DFT results

According to the study of doping limits (r2SCAN+rVV10, against HSE06's band edges), orthorhombic Sr<sub>2</sub>PdO<sub>3</sub> in #25 has a p-type doping limit above the valence-band top of -0.26 eV and a n-type doping limit below the conduction-band bottom of -0.20 eV.
According to r²SCAN, trigonal MgRh<sub>3</sub>Ga<sub>2</sub> in #164 has a bulk modulus of 186 GPa.
According to r²SCAN, triclinic Cu<sub>2</sub>BeSiTe<sub>3</sub>Se in #1 has a bulk modulus of 63 GPa.
At the r²SCAN level, tetragonal Tl<sub>4</sub>MoO<sub>5</sub> in #82 shows a theoretical band gap of 2.20 eV.
According to r²SCAN, orthorhombic Pd<sub>3</sub>Au<sub>3</sub>Zn<sub>2</sub>Al<sub>4</sub> in #71 has a volume of 14.9 Å³ per atom.
At the a hybrid's calculation of manganese's light (HSE06 ΔSCF on r2SCAN+U's structure, scaled to measurement) level, rhombohedral AgCdI<sub>3</sub> in #148 (ion: Mn2+) shows an energy of Mn²⁺'s emission of 1.89 eV.
At the HSE level, PdF2 in Pa-3 shows a volume of 12.8 Å³ per atom. Measurements on PdF2 (P42/mnm) find a volume of 13.87 Å³/atom (diffraction).
At the r²SCAN level, rhombohedral SiC in #160 shows a formation energy of -0.30 eV per atom. In the lab, SiC (phase not stated) shows a formation enthalpy of -65.3 kJ/mol (298 K, marked uncertain).
At the r2SCAN+rVV10 level, hexagonal SnTe in #186 shows a volume of 40.1 Å³ per atom. Experiment gives SnTe (Fm-3m) a volume of 31.55 Å³/atom (diffraction).
According to r²SCAN, rhombohedral RaBa<sub>23</sub>Bi<sub>15</sub>O<sub>60</sub>(NO<sub>4</sub>) in #160 has a cohesive energy of 4.48 eV/atom.
According to r²SCAN, an interstitial hydrogen atom in tetragonal Mo<sub>2</sub>ReGeSi<sub>5</sub> in #107 (remark: in a cell of 36 atoms) has a binding energy of one added H atom of -1.65 eV and a volume that one added H atom takes up of 4.2 Å³.
At the r²SCAN level, trigonal LiScTe<sub>2</sub> in #164 shows a formation energy of -1.40 eV per atom.